Simulation summary

As measured, MgSiO3 (R-3) has a C33 of 382 GPa (ilmenite structure, 298 K) and a C44 of 106 GPa (ilmenite structure, 298 K). When akimotoite (MgSiO3) (R-3) is calculated with DFT (r2SCAN), the elastic constant C33 is 376.7 GPa and the elastic constant C44 is 108.8 GPa.

We ran DFT-PBEsol on trigonal InGa2N3 (P-3m1, no. 164) and found that its elastic constant C33 is 447.4 GPa, its elastic constant C44 is 115.5 GPa, its Poisson's ratio (Hill average) is 0.257, its longitudinal speed of sound in a polycrystal is 6.873 km/s, its transverse speed of sound in a polycrystal is 3.932 km/s and its elastic Debye temperature is 595.2 K.

When Ba2GaTaO6 (P4/mmm) is calculated with DFT-PBE, the elastic constant C33 is 185.3 GPa, the elastic constant C44 is 99.17 GPa, the Poisson's ratio (Hill average) is 0.235, the longitudinal speed of sound in a polycrystal is 5.947 km/s, the transverse speed of sound in a polycrystal is 3.502 km/s and the elastic Debye temperature is 483.4 K.

When trigonal ordered ZnS0.75Se0.25 (P3m1, no. 156) is calculated with DFT (r2SCAN), the elastic constant C33 is 145.2 GPa, the elastic constant C44 is 28.07 GPa, the Poisson's ratio (Hill average) is 0.304, the longitudinal speed of sound in a polycrystal is 5.173 km/s, the transverse speed of sound in a polycrystal is 2.746 km/s and the elastic Debye temperature is 334.6 K.

When Sr2NbTiO6 (P4/mmm) is calculated with DFT-PBEsol, the elastic constant C33 is 361.4 GPa and the elastic constant C44 is 86.62 GPa.

Measurements on CdSe (P63mc) find a C33 of 83.6 GPa (single crystal, 298 K) and a C44 of 13.4 GPa. We ran DFT (LDA) on wurtzite CdSe (P63mc, no. 186) and found that its elastic constant C33 is 90.68 GPa and its elastic constant C44 is 13.27 GPa.

When wurtzite ZnSe (P63mc) is calculated with DFT-PBEsol, the elastic constant C33 is 123.1 GPa and the elastic constant C44 is 23.27 GPa.

When trigonal GaY2N3 (P-3m1, no. 164) (at 10 GPa) is calculated with DFT (r2SCAN), the elastic constant C33 is 394.5 GPa and the elastic constant C44 is 101.8 GPa.

We ran DFT (LDA) on beta-GaSe and found that its elastic constant C33 is 34.03 GPa, its elastic constant C44 is 7.74 GPa and its Poisson's ratio (Hill average) is 0.258.

When tetragonal PtLi2H4 (I4/mmm, no. 139) is calculated with DFT-PBEsol, the elastic constant C33 is 69.45 GPa, the elastic constant C44 is 8.33 GPa, the Poisson's ratio (Hill average) is 0.303, the longitudinal speed of sound in a polycrystal is 3.255 km/s, the transverse speed of sound in a polycrystal is 1.729 km/s and the elastic Debye temperature is 274.3 K.

When BaSr2O3 (P-3m1) is calculated with RPBE, the elastic constant C33 is 139.7 GPa, the elastic constant C44 is 46.74 GPa, the Poisson's ratio (Hill average) is 0.231, the longitudinal speed of sound in a polycrystal is 5.144 km/s, the transverse speed of sound in a polycrystal is 3.043 km/s and the elastic Debye temperature is 372.1 K.

We ran DFT-PBE on tetragonal LiNaTe (P4/nmm, no. 129) and found that its elastic constant C33 is 39.92 GPa, its elastic constant C44 is 14.33 GPa, its Poisson's ratio (Hill average) is 0.248, its longitudinal speed of sound in a polycrystal is 3.523 km/s, its transverse speed of sound in a polycrystal is 2.039 km/s and its elastic Debye temperature is 229.4 K.